Simulation summary

WC run on ordered CdS0.5Se0.5 (space group R-3m, No. 166) finished: V/N = 21.0 Å³ per atom
DFT (LDA) run on TlGaS2 (space group I4/mcm, No. 140) finished: elastic tensor component C33 = 126.6 GPa, elastic tensor component C44 = 15.34 GPa, polycrystalline Poisson's ratio ν (Hill average) = 0.304, longitudinal wave speed cL in a polycrystal = 3.277 km s⁻¹, speed of sound (shear waves, polycrystal) = 1.738 km s⁻¹, elastic-constant Debye temperature TD = 206.6 K
HSEsol run on β-MoSi2, uniaxial strain ∥ [1-100]: +0.8% finished: calculated bandgap = 0.53 eV
GW (G0W0 from PBE) run on cubic CaSnO3 finished: calculated bandgap = 3.54 eV [experiment: CaSnO3 (Pnma): band gap 4.6 eV (powder, diffuse reflectance)]
rSCAN run on PbHgS2 (space group P3m1, No. 156) finished: ΔHf = -0.34 eV per atom
AM05 run on PbZr3O4F6 (space group Fm-3m, No. 225) finished: calculated lowest direct bandgap = 3.483 eV
DFT (PBEsol) run on LiSbSe2 (space group P3m1, No. 156) finished: V/N = 28.0 Å³ per atom
vdW-DF-C09 run on Rb2Se3 (space group Cmc21), -1.5% uniaxial strain along [010] finished: average electron effective mass = 0.52 m_0
PBEsol+D3(BJ) run on Al4PAs3 (space group Cm), -2.25% biaxial strain in the (001) plane finished: calculated bandgap = 1.38 eV
SevenNet-0 (machine-learned potential) run on TaNb2C3 (space group C2/m, No. 12), C2/m-ordered, unlike-pair fraction 50% finished: ΔHf = -0.47 eV per atom
DFT (PBE) run on Ag2PdSn (space group Pm, No. 6), at the lattice parameters of Ag2NiSn finished: density of states N(E) averaged over approximately EF ± 0.2 eV = 0.316 states/eV per atom
PET-OMat-S (machine-learned potential) run on Fe3AlB (space group Pm-3m, No. 221) finished: V/N = 11.0 Å³ per atom